Simulation summary

formula; space group; system; functional; remark; result; expt.
Hg4SSeTe2; No. 160; -; Stillinger-Weber (force field); -; lowest optical phonon at the zone centre (negative if imaginary) 28.39 cm⁻¹; -
PdMn2Zr3; No. 123; -; r²SCAN; -; density of states within about 0.2 eV of the Fermi level 0.365 states/eV per atom; -
NiHfAs; No. 194; -; GGA-PBEsol; -; lowest optical phonon at the zone centre (negative if imaginary) 69.06 cm⁻¹; -
Cd2HgSe3; P-4m2; -; r²SCAN; -; "lowest optical phonon at the zone centre (negative if imaginary) 20.47 cm⁻¹; mean lattice thermal conductivity at 300 K 1.056 W/(m K); lattice thermal conductivity across the c axis at 300 K 1.244 W/(m K); lattice thermal conductivity along the c axis at 300 K 0.679 W/(m K); mean lattice thermal conductivity at 300 K with a single isotope of each element 1.061 W/(m K)"; -
MoFr2OI5; No. 107; -; PBEsol+U; not the ground state; volume 41.3 Å³ per atom; -
Ni2Mo3; No. 12; -; HSE; without LO-TO splitting; top optical phonon 275 cm⁻¹; -
VFeCoSi; F-43m; on the lattice of VFeCoGa; GGA-PBEsol; -; lowest optical phonon at the zone centre (negative if imaginary) 210.7 cm⁻¹; -
Al3InSc2N6; No. 164; -; GGA-PBEsol; -; "elastic constant C13 94.44 GPa; elastic constant C33 497.8 GPa; elastic constant C44 136.6 GPa; Poisson's ratio (Hill average) 0.226; longitudinal speed of sound in a polycrystal 9.149 km/s; transverse speed of sound in a polycrystal 5.442 km/s"; -
SrH2PbO2BrCl; No. 8; +3% uniaxial deformation along [100]; r2SCANh; -; computed band gap 4.35 eV; -
Ga6Ir2CeLa; No. 38; under biaxial strain of +2% in the (001) plane; GGA-PBEsol; without LO-TO splitting; top optical phonon 258 cm⁻¹; -
NbAlPb2O6; No. 87; -; r²SCAN; without LO-TO splitting; top optical phonon 815 cm⁻¹; -
Ga3Tl3S3Te2Se; No. 157; -; SevenNet-0+D3(BJ) (machine-learned potential); -; "elastic constant C44 4.11 GPa; Poisson's ratio (Hill average) 0.391"; -
FeBaO3; No. 221; under biaxial strain of -1.5% in the (001) plane; BEEF-vdW; -; net moment 0.71 μB per atom; unstrained FeBaO3 (cubic perovskite, Pm-3m): saturation moment per atom = 0.7 μB (powder, in a saturating field, magnetisation)
Al2In4AsSb5; No. 156; under biaxial strain of +1% in the (0001) plane; PET-OMat-S (machine-learned potential); -; lowest optical phonon at the zone centre (negative if imaginary) 22.39 cm⁻¹; -
In5As2Sb3; No. 44; -; r²SCAN; -; volume 32.4 Å³ per atom; -
AuLaSrSTe2; No. 63; under biaxial strain of +0.8% in the (001) plane; GGA-PBEsol; doubtful; "mean electronic relative permittivity 10.22; long-wavelength refractive index (mean over directions) 3.198"; -